DFT results

| formula | symmetry | case | functional | remark | result | experiment |
|---|---|---|---|---|---|---|
| Nb4W5Mo | P4/mmm | (101) surface, 12.5 Å film | AM05 | - | average DOS within approximately ±0.2 eV of the Fermi level 0.829 states/eV per atom | - |
| CaAg$_6$In$_6$ | C2/m | Cd$_\text{Ag}$ center (site 1 of 2), 1 in 12 | DFT-PBEsol | - | average DOS within approximately ±0.4 eV of the Fermi level 0.327 states/eV per atom | - |
| CaPbHf2O6 | Imm2 | Ag substituting for Ca, 1 in 4 | DFT-r2SCAN | - | lattice parameter along the a axis 5.776 Å; unit-cell parameter b 8.047 Å; c-axis lattice parameter 5.743 Å; average distance from the dopant site to its 5 nearest neighbors 2.577 Å; change in cell volume per atom -0.307 % | - |
| MnGaGe | P4/nmm | Pt substituting for Ge, 1 in 8 | PET-OMat-S (machine-learned potential) | - | substitutional energy -0.54 eV | - |
| Au$_2$Zn$_2$Al | Cmc2$_1$ | (110) slab, 12.5 Å film | DFT-HSE06 | - | theoretical band gap 0.00 eV | - |
| Ti$_6$CuTe$_2$ | P$\bar{6}$2m | (10$\bar{1}$0) slab, 12.2 Å film | DFT-PBEsol | - | surface energy γ 1.52 J/m^2 | - |
| Rh$_2$AsBi | P2$_1$/c | As$_\text{Bi}$[0] center, 32-atom cell | DFT-HSE06 | - | average DOS within approximately ±0.4 eV of the Fermi level 0.421 states/eV per atom | - |
| Rb$_2$Ag$_4$S$_3$ | C2/m | As$_\text{S}$ center (site 2 of 3), 1 in 12 | r2SCAN+SOC | doubtful: it includes the strain energy of another functional's geometry | substitutional energy 1.74 eV | - |
| Pt2Cu13 | P-1 | (001) surface, 10.9 Å film | DFT-HSE06 | doubtful: it includes the strain energy of another functional's geometry | surface energy γ 1.51 J/m^2 | - |
| Sn$_2$MnTe$_4$ | C2/m | (100) slab, 13.5 Å film | DFT-HSE06 | - | magnetic moment 0.62 μB per atom | - |
| NbRuNiAl | I$\bar{4}$m2 | - | PET-OMat-S (machine-learned potential) | - | cell volume per atom 14.3 Å3/atom | - |
| Zr$_3$Ga$_5$ | Cmcm | Li$_\text{Ga}$ center (site 1 of 3), 1 in 20 | DFT-r2SCAN | - | substitutional energy 0.64 eV | - |
| Ba$_2$SnSiS$_6$ | C2 | - | HSE12+SOC | - | theoretical band gap 3.44 eV | - |
| LuCu$_2$O$_4$ | I4$_1$/a | Cu$_\text{Lu}$[0] center, 28-atom cell | AM05 | - | average DOS within approximately ±0.4 eV of the Fermi level 0.423 states/eV per atom; spin polarisation of the electronic states near the Fermi level 4.65 %; total spin moment m$_s$ of the cell 0.813 μ_B; maximum atom-resolved spin moment 0.163 μ_B | - |
| PtPdTe$_3$S | P3m1 | two-dimensional structure, 1 layer | OFR2 | doubtful | WF 4.23 eV | - |
| Cd2SnO4 | C2/m | (100) surface, 10.0 Å film | r2SCAN+rVV10 | - | EA 5.19 eV | - |
| La$_2$NTe | Cccm | Br$_\text{Te}$ center, 1 in 8 | HSE12s | - | average DOS within approximately ±0.4 eV of the Fermi level 0.463 states/eV per atom | - |
| MgCd$_5$Te$_6$ | P$\bar{4}$m2 | As$_\text{Te}$ center (site 1 of 3), 1 in 12 | r2SCAN+D4 | doubtful | total spin moment m$_s$ of the cell 0.407 μ_B; maximum atom-resolved spin moment 0.131 μ_B | - |
| Mg4YPt5 | P4/mmm | (101) surface, 9.8 Å film | MACE-MPA-0 (machine-learned potential) | - | surface energy γ 1.48 J/m^2 | - |
| La$_6$IrP$_2$Se$_3$ | P$\bar{1}$ | H$_\text{i}$[0] center, 36-atom cell | DFT-PBEsol | - | average DOS within approximately ±0.4 eV of the Fermi level 0.477 states/eV per atom | - |
| ScAu$_8$Ga$_2$ | P$\bar{1}$ | - | DFT-PBEsol | without LO-TO splitting | highest phonon wavenumber at q = 0 (without LO–TO splitting) 220 cm-1 | - |
| Sb$_3$As$_5$Te$_6$ | Pm | - | MACE-MPA-0 (machine-learned potential) | - | cell volume per atom 28.8 Å3/atom | - |
| epsilon-FeSi | P213 | Cd substituting for Fe, 1 in 32 | HSEsol | - | theoretical largest spacing between adjacent energy levels near the Fermi level 1.185 eV; theoretical HOMO-LUMO energy gap ΔE$_{HL}$ 1.185 eV | undoped FeSi (cubic B20, P213): band gap = 0.07 eV (single crystal, infrared reflectivity) |
| B2 NiMn | Pm-3m | Zn substituting for Ni, 1 in 16 | DFT-PBEsol | - | lattice parameter along the a axis 2.874 Å; average distance from the dopant site to its 8 nearest neighbors 2.516 Å; change in cell volume per atom 0.466 % | - |